Nd2ScNO3 in I4mm; PBEsol+U+SOC; largest spin moment on one atom 2.810 μB; largest orbital moment on one atom, in size 3.283 μB
CdNb₂O₆ (cadmium metaniobate) in C2/m, -3.6% biaxial strain parallel to (001); DFT-r2SCAN; longest distance from Cd to its first shell of neighbours 2.339 Å; strain normal to the (001) plane 4.094 %
InGaBi₂ in Amm2; DFT-PBEsol; density of states within about 0.4 eV of the Fermi level 0.141 states/eV per atom; energy relative to the I-42d order 7.521 meV/atom
Co2NiSn in P4/mmm; DFT-r2SCAN (remark: without LO-TO splitting); top optical phonon 253 cm⁻¹
CaF2 in Fm-3m, -1.5% biaxial strain in the (110) plane; DFT-HSE06; theoretical smallest direct gap 9.660 eV; hole mass (harmonic mean over directions) 1.852 m_e; energy relative to the unstrained cell 2.891 meV/atom; mean in-plane stress, positive in tension -2.318 GPa [measured: unstrained CaF2 (Fm-3m): smallest direct gap = 12.1 eV (far-UV reflectance)]
FeIr₂ in C2/m, magnetic configuration: parallel; DFT-r2SCAN (remark: doubtful); volume 13.7 Å³ per atom
Mn₃Cr₃Ge₂ in R32; MACE-MPA-0 (machine-learned potential) (remark: without LO-TO splitting); top optical phonon 273 cm⁻¹
Ca₂MgHg₄Ga₃ in P4̄m2; PET-OMat-S (machine-learned potential); energy of formation -0.27 eV per atom
C₁₂H₁₀Cl₂CdN₂O₄ in P1̄; SevenNet-l3i5+D3(BJ) (machine-learned potential) (remark: without LO-TO splitting); top optical phonon 3146 cm⁻¹
Ta₃Fe₅ in R32; DFT-r2SCAN; net moment 1.09 μB per atom
rhombohedral GST-427; r²SCAN+rVV10; volume 28.9 Å³ per atom
TaFe6Cd in P4/mmm; PET-OMat-S (machine-learned potential) (remark: without LO-TO splitting); top optical phonon 276 cm⁻¹
HfWMn4 in F-43m, +4.5% uniaxial strain along [111], other dimensions held; DFT-r2SCAN (remark: doubtful); energy relative to the unstrained cell 29.51 meV/atom
P₄SO₆ in P2₁/c; r²SCAN+D3(BJ); volume 16.0 Å³ per atom
Si₂H₇NS in Cc; DD-r²SCANH; theoretical smallest direct gap 5.212 eV
Ba₂SnTe₃ in C2/c, -0.75% biaxial strain parallel to (001); DFT-PBEsol (remark: doubtful: two programs disagree under PBEsol); hole mass (harmonic mean over directions) 0.934 m_e